| formula | space group | system | method | remark | result | expt. |
|---|---|---|---|---|---|---|
| monoclinic Cd4SnGeO8 | C2/m | under biaxial strain of +1.5% in the (010) plane, other dimensions fixed | MACE-MPA-0 (machine-learned potential) | - | lowest optical phonon frequency at Γ (imaginary shown as negative) 63.99 cm⁻¹ | - |
| hexagonal CuCo5 | P-62m | - | r²SCAN | without LO-TO splitting | maximum zone-center phonon frequency (no LO-TO splitting) 287 cm⁻¹ | - |
| rhombohedral Mg5SSeTe3 | R3m | +0.8% axial strain in the [0001] direction | PBEsol | - | static dielectric constant 8.0 | - |
| tetragonal LiReO4 | I-4 | - | r²SCAN | - | atomic volume 24.9 Å3/atom | LiReO4 (P-1): volume 14.47 Å³/atom (diffraction) |
| hexagonal CaRhAs | P-6m2 | - | LDA (VWN) | - | DOS near EF (about ±0.2 eV) 0.757 states/eV per atom; mean carrier speed at the Fermi energy 4.505 10⁵ m/s | - |
| rhombohedral VInO2 | R-3m | - | MS-B86bl | - | DOS near EF (about ±0.2 eV) 0.514 states/eV per atom; mean carrier speed at the Fermi energy 2.150 10⁵ m/s; spin polarisation near the Fermi level 78.92 %; largest on-site spin moment 1.711 μB | - |
| rhombohedral InGa5B2Sb8 | R3m | -3% axial strain in the [11-20] direction | MACE-MPA-0+D3(BJ) (machine-learned potential) | without LO-TO splitting | maximum zone-center phonon frequency (no LO-TO splitting) 487 cm⁻¹ | - |
| Y2LuGaN | P4/mmm | - | PET-MAD-S 1.6 (machine-learned potential) | - | C44 66.24 GPa; polycrystalline Poisson's ratio ν (Hill average) 0.202; polycrystalline longitudinal elastic wave velocity vl 4.876 km/s; transverse acoustic velocity vT in polycrystalline form 2.981 km/s; elastic-constant Debye temperature TD 356.2 K | - |
| monoclinic Mo4Si3Ge | C2/m | - | r²SCAN | - | atomic volume 14.8 Å3/atom | - |
| half-Heusler ZrIrAs | - | - | r²SCAN | - | lattice constant a 6.124 Å; mass per unit volume 10.37 g/cm3; average nearest-neighbor distance 2.652 Å; mean Zr–neighbor distance (4 nearest neighbors) 2.652 Å | - |
| orthorhombic Zn2InNO2 | Cmc21 | in the Zn2GaNO2 lattice | r²SCAN+rVV10 | - | calculated energy band gap 0.76 eV | - |
| tetragonal TaRu3 | I4/mmm | in the WRu3 lattice | optB86b-vdW | - | DOS near EF (about ±0.2 eV) 1.004 states/eV per atom; mean carrier speed at the Fermi energy 4.626 10⁵ m/s | - |